Simulation summary

Cd2Mn2SSe3 [P1], +2.4% uniaxial strain along [001]
functional: DFT-PBEsol
largest spin moment on one atom: 4.138 μB
energy relative to the unstrained cell: 1.832 meV/atom
uniaxial stress, positive in tension: 1.022 GPa

Ti3Mo2Ru5 [P4/mmm]
functional: hybrid DFT (HSE06)
density of states within about 0.2 eV of the Fermi level: 0.535 states/eV per atom

tetragonal RhCo2Ni2Al5 [P4/mmm]
functional: optB88-vdW
energy of formation: -0.72 eV per atom

tetragonal Ti2Ni4InGa [P4/mmm]
functional: DFT (r2SCAN)
computed band gap: 0.00 eV

monoclinic MgSn2Br6 [C2/m]
functional: DFT (LDA)
lowest optical phonon at the zone centre (negative if imaginary): 39.60 cm⁻¹

orthorhombic NaTe [Pbam]
functional: B3LYP
computed band gap: 1.21 eV

trigonal Ge2Mg2SeTe3 [P3m1]
functional: PET-OMAD-S (machine-learned potential)
remark: doubtful: it includes the strain energy of another functional's geometry
energy of formation: -0.29 eV per atom

tetragonal CoPt5Zn4 [P4/mmm], -0.5% biaxial strain in the (001) plane
functional: DFT (r2SCAN)
volume: 14.0 Å³ per atom

rhombohedral NiV2MoO6 [R3]
functional: MACE-MPA-0 (machine-learned potential)
remark: not the ground state; doubtful: it relaxed to a cell whose proportions differ from the given one's by over 8%
lowest optical phonon at the zone centre (negative if imaginary): 88.36 cm⁻¹

tetragonal Pb5S2SeTe2 [I4mm], +1% biaxial strain in the (110) plane
functional: r²SCANh
computed band gap: 1.31 eV

Fe6GaAl5 [Cmmm], no spin
functional: BEEF-vdW
density of states within about 0.4 eV of the Fermi level: 1.480 states/eV per atom
energy relative to the ferromagnetic start: 41.54 meV per Fe atom

monoclinic C8H8N4O2 [P21/c], at 0.5 GPa
functional: DFT (LDA)
computed band gap: 4.30 eV

monoclinic SnGeSTe [Pm], +1.5% uniaxial strain along [010]
functional: rev-vdW-DF2
remark: doubtful
mean electron mass: 0.25 electron masses

tetragonal Ba2CoOsO6 [I4/mmm]
functional: hybrid DFT (HSE06)
remark: not the ground state
largest spin moment on one atom: 3.017 μB

tetragonal CO2 (carbon dioxide) [P42/mnm], at 1 GPa
functional: rVV10
volume: 12.9 Å³ per atom
measured: CO2 (Pa-3) at ambient pressure: volume = 14.82 Å³/atom (150 K, diffraction)

monoclinic Co2Ir3NiAl6 [Pm]
functional: OFR2
remark: doubtful: it includes the strain energy of another functional's geometry
energy of formation: -0.78 eV per atom